Computed values

PET-OMAD-S+D3(BJ) (machine-learned potential) run on Ta2NiS5 (Cmcm), under biaxial strain of -0.5% in the (010) plane finished: atomic volume = 17.5 Å^3/atom
DFT (r2SCAN) run on CoVSi2 (Pmmm) finished: atomic volume = 11.5 Å^3/atom
MACE-MPA-0 (machine-learned potential) run on HfGeSi (P2), at 8 GPa finished: atomic volume = 16.1 Å^3/atom
DFT-LDA run on GeSiO4 (Cmmm), +1% uniaxial strain along [100] finished: atomic volume = 8.5 Å^3/atom
DFT (PBEsol) run on ordered WGe0.5Si1.5 (Cmmm), uniaxial strain ∥ [100]: -2% finished: atomic volume = 13.6 Å^3/atom
SevenNet-l3i5 (machine-learned potential) run on Pb3ZrO5 (I4/mcm) finished: atomic volume = 17.1 Å^3/atom
SevenNet-l3i5 (machine-learned potential) run on ordered CoGe0.4Si0.6 (P4/mmm), under biaxial strain of +1% in the (001) plane finished: atomic volume = 11.5 Å^3/atom
AM05 run on PtNiGeSi (P21/m) finished: atomic volume = 14.1 Å^3/atom
PET-OMAD-S+D3(BJ) (machine-learned potential) run on ordered In0.5Ga0.5N (P3m1) finished: atomic volume = 13.2 Å^3/atom
PET-OMAD-S (machine-learned potential) run on ordered Hf0.75Ti0.25O2 (Immm) finished: atomic volume = 11.8 Å^3/atom
DFT (PBEsol) run on La2NiAlO6 (P4/mmm) finished: atomic volume = 10.8 Å^3/atom
DFT-LDA run on tetragonal LaVO4 (I4_1/amd), under biaxial strain of +2% in the (100) plane finished: atomic volume = 15.1 Å^3/atom [experiment: unstrained LaVO4 (P21/c): volume 13.90 Å³/atom (293 K, diffraction)]
GFN1-xTB (tight binding) run on NbWS2Se2 (P3m1) finished: atomic volume = 17.6 Å^3/atom
DFT-LDA run on CsCuO (Cmcm) finished: atomic volume = 23.5 Å^3/atom [experiment: volume 25.60 Å³/atom (diffraction)]
DFT (PBE) run on Y2Pb2O7 (Fd-3m) finished: atomic volume = 14.4 Å^3/atom
DFT (PBE) run on YMn2O4 (C2/c), under biaxial strain of +2% in the (001) plane (remark: not the ground state) finished: atomic volume = 13.4 Å^3/atom
DFT (PBE) run on GaAl4BN6 (Cm), at 3 gigapascals finished: atomic volume = 9.9 Å^3/atom
DFT (PBE) run on MgCd2HgTe4 (Cm) finished: atomic volume = 35.9 Å^3/atom
WC run on IrRhAl2 (P4/mmm) finished: atomic volume = 13.4 Å^3/atom
PET-OMat-S (machine-learned potential) run on HfZr2In (Fm-3m) finished: atomic volume = 22.2 Å^3/atom
DFT (PBE) run on NdCr4P4 (P42/nmc) finished: atomic volume = 14.1 Å^3/atom
PET-OMAD-S (machine-learned potential) run on Tl2SbBi (P4/mmm), uniaxial strain ∥ [001]: -2% finished: atomic volume = 28.9 Å^3/atom
DFT (PBEsol) run on ordered Si0.5Sn0.5 (P3m1), under biaxial strain of -0.5% in the (0001) plane finished: atomic volume = 26.6 Å^3/atom
PET-OMAD-S (machine-learned potential) run on Sc5In2N7 (C2/m) finished: atomic volume = 11.5 Å^3/atom